Compound & Symmetry & Case & Theory & Remark & Theoretical E$_{g}$ [eV] & measured \\
\hline
Hf$_{3}$PtS$_{8}$ & P-3m1, #164 & at the lattice parameters of Hf$_{3}$PtSe$_{8}$ & M06-SX & - & 2.2 & - \\
RbAlP & C2/m & - & WC & - & 0.7 & - \\
chalcopyrite cadmium germanium phosphide & - & under biaxial strain of +2.4% in the (110) plane, other dimensions fixed & LDA & - & 0.4 & unstrained CdGeP2 (I-42d): band gap 1.72 eV \\
C$_{4}$H$_{6}$N$_{2}$Te$_{2}$Pb & Pmmn, #59 & at 1 GPa & evGW@r2SCAN & - & 3.5 & - \\
C$_{32}$H$_{22}$O$_{2}$ & P2$_{1}$/c, #14 & at 2 GPa & DD-r2SCANH & - & 2.7 & - \\
MnFe$_{14}$Co & Cmmm, #65 & - & PBEsol & - & 0.0 & - \\
CH$_{6}$F$_{6}$N$_{3}$As & R-3m, #166 & at 6 GPa & r2SCAN+rVV10 & - & 3.6 & - \\
TiSnPtS$_{6}$ & P3m1, #156 & under biaxial strain of +1.6% in the (0001) plane, other dimensions fixed & HSE06 & - & 1.0 & - \\
Ir8Li3ZnGe4 & I4/mmm & - & mBEEF & - & 0.0 & - \\
VMo2TaSe8 & P3m1 & +1.5% uniaxial strain along [11-20] & r2SCAN+rVV10 & - & 0.0 & - \\
MnFeCo$_{2}$Ni$_{4}$ & Pmm2, #25 & -4.5% (001) biaxial strain & revTPSS & - & 0.0 & - \\
In$_{5}$P$_{2}$Bi$_{2}$Sb & C2, #5 & - & optB88-vdW & - & 0.0 & - \\
TiMo2TaSi4 & Pmm2 & -1.2% biaxial strain in the (100) plane & HSE06 & - & 0.0 & - \\
MgCu$_{2}$SiTe$_{4}$ & Amm2, #38 & at the lattice parameters of MgCu$_{2}$GeTe$_{4}$ & HSE06 & - & 0.0 & - \\
Cu2InAlO4 & P2/m & at 3 GPa & HSE06 & - & 2.6 & - \\
Cu$_{2}$ZnSiS$_{3}$Te & Cm, #8 & ordering with Cm symmetry, 50% of pairs unlike & B1WC & - & 1.8 & - \\
LT-TiPtGe & - & - & HSE12 & - & 1.8 & - \\
In$_{4}$SbAs$_{3}$Ge$_{4}$S$_{4}$ & R3m, #160 & at the lattice parameters of In$_{4}$SbAs$_{3}$Sn$_{4}$S$_{4}$ & MS0 & - & 0.0 & - \\
CaY$_{2}$Au$_{2}$AgIn$_{3}$ & Ima2, #46 & - & HISS & - & 0.0 & - \\
LaTaO4 & Cmc21 & - & HSE06 & - & 4.9 & - \\
CdHfO$_{3}$ (cadmium hafnate) & R-3, #148 & at 6 GPa & r²SCAN & - & 3.7 & - \\
ordered GaSe$_{0.5}$S$_{0.5}$ & R3m, #160 & under biaxial strain of +2% in the (0001) plane, other dimensions fixed & r2SCAN+D4 & - & 1.4 & - \\
Nb2VSe4Te2 & P3m1 & - & optPBE-vdW & - & 0.0 & - \\
Hg$_{5}$ZnSTe$_{5}$ & P3m1, #156 & - & r2SCANh & doubtful: the run may have ended in a false, metastable or unconverged electronic or spin state & 0.2 & - \\
Sc$_{4}$AuCu$_{2}$Zn & R-3m, #166 & - & HSE06 & - & 0.0 & - \\
Mo2Zr2S5Te3 & P3m1 & - & SOGGA & - & 0.0 & - \\
HgF (mercurous fluoride) & I4/mmm, #139 & at 1.5 GPa & GW (G₀W₀@r2SCAN) & - & 3.2 & - \\
Rb$_{2}$CaMgSb$_{2}$ & P-4m2, #115 & uniaxially strained by -1% along [001] & PBEsol+D3 & - & 1.1 & - \\
BaCa$_{2}$CdSi$_{2}$O$_{8}$ & P-3m1, #164 & - & HSE06 & - & 5.7 & - \\
RhLi$_{7}$ & Fm-3m, #225 & [001]–[110] shear strain: +3.38% & HSE12s & - & 0.0 & - \\
SrCa3MgIn3 & R-3m & R-3m order with 25% unlike pairs & PBEsol & - & 0.0 & - \\
C$_{13}$H$_{6}$S$_{12}$ & P-1, #2 & at 0.5 GPa & WC & - & 0.7 & - \\